Simulation summary

formula	space group	observed	method	remark	effective mass of electrons [mₑ]
cubic Li₄Zn₄AsP₃	P4̄3m, #215	-	RPBE	-	0.14
triclinic Pb₃CdSeSTe₂	P1, #1	-	r²SCAN	doubtful	0.20
orthorhombic Na₃LiAgCl₃Br₂	Imm2, #44	-	PBEsol	-	0.40
In4BrCl3	Cm	-	LDA	-	0.26
orthorhombic PbCdSe₂	Pmn2₁, #31	-	PBE	doubtful	0.25
rhombohedral InGaSSe	R3m, #160	-	PBE+D3(BJ)	-	0.13
monoclinic WMoTe₄	Cm, #8	-	PBE+D3(BJ)	doubtful	0.45
tetragonal SrTiO3	I4/mcm	electron mass 1.5 m_e (single crystal, quantum oscillations)	PBE	-	0.58
tetragonal Mg₄OF₆	P4₂/nmc, #137	-	LDA	-	0.46
orthorhombic SnSiO₄	C222₁, #20	-	LDA	-	0.53
tetragonal Cs₂FI	P4/mbm, #127	-	BLYP	-	0.35
orthorhombic Be₂ZnCdSe₃Te	Pmm2, #25	-	PBE+U	-	0.15